First-principles data

| Compound | Symmetry | System | lab value | Theory | Result |
|---|---|---|---|---|---|
| NaInSe2 | R-3m | - | - | HSE06@PBE | calculated smallest direct gap 2.066 eV |
| O3-NaRhO2 | - | - | band gap 1.8 eV (298 K, UV-vis diffuse reflectance) | HSE06@PBE | calculated band gap 3.05 eV |
| Ta3HfC4 | Pm-3m | - | - | DFT-PBEsol | lowest optical phonon at the zone centre (negative if imaginary) 152.3 cm⁻¹ |
| Y2C | R-3m | under an applied pressure of 1.5 GPa | Y2C (R-3m) at ambient pressure: volume 22.71 Å³/atom (diffraction) | PET-OMAD-S (machine-learned potential) | volume 21.6 Å³/atom |